Computed values

[DFT-PBEsol] TiSi3O8 (space group P-4m2): volume = 19 Å³/atom
[rigid-ion Morse (force field)] SnO2 (space group P41212), at 6 GPa: volume = 12 Å³/atom; vs experiment: SnO2 (P42/mnm) at ambient pressure: volume = 11.92 Å³/atom (diffraction)